compound	space group	system	theory	remark	result	experiment
CoNi3O4	P2/m	+0.75% uniaxial strain along [100]	PBE+U	-	maximum spin magnetic moment on a single atom 2.618 μ_B	-
TaLiO$_3$	Pnma	-	PBEsol	-	crystallographic density D$_x$ 7.711 g/cm3; nearest-neighbor distance averaged over all atoms 1.927 Å; lattice parameter a 5.072 Å; cell parameter along the b axis 8.535 Å; lattice parameter c 4.693 Å; shortest Ta nearest-neighbor distance 1.919 Å	TaLiO3 (R3c): density 7450 kg/m³ (single crystal, trigonal 3m)
SnSSe	-	two-dimensional (2D) nanosheet	HSE06@PBE	doubtful	electron affinity (EA) 5.1 eV	-
MnTiO2Br2	Pmm2	-	rev-vdW-DF2	-	lattice parameter a 3.443 Å; cell parameter along the b axis 3.786 Å; lattice parameter c 8.586 Å; crystallographic density D$_x$ 4.372 g/cm3; nearest-neighbor distance averaged over all atoms 2.175 Å; shortest Br–neighbor distance in the first coordination shell 2.506 Å	-
Al$_2$CoPt	P4/mmm	-	PBE	-	density of electronic states g(E) within roughly 0.2 eV on either side of the Fermi level 0.343 states/eV per atom; mean carrier speed at the Fermi energy 6.465 10⁵ m/s; electron spin polarization in an energy window around E$_F$ 23.75 %; maximum spin magnetic moment on a single atom 0.784 μ_B	-
SnCO$_4$	I$\bar{4}$	-	revPBE	-	G$_H$ 19.45 GPa; Hill-averaged Young's modulus 50.63 GPa; elastic constant C$_{11}$ 79.58 GPa; elastic constant C$_{12}$ 15.58 GPa; elastic constant C$_{13}$ 36.82 GPa	-
wolframite WNiO$_4$	-	under uniaxial strain of -3.6% in the [001] direction	HSE06	-	computed band-gap energy 3.4 eV	unstrained WNiO4 (monoclinic wolframite, P2/c): band gap 3.0 eV (powder, 300 K, optical absorption)
8H-ZnS	-	(10$\bar{1}$0) plane strained biaxially by -0.5%	PBE	-	computed band-gap energy 2.1 eV	unstrained ZnS (8H, P63mc): band gap 3.83 eV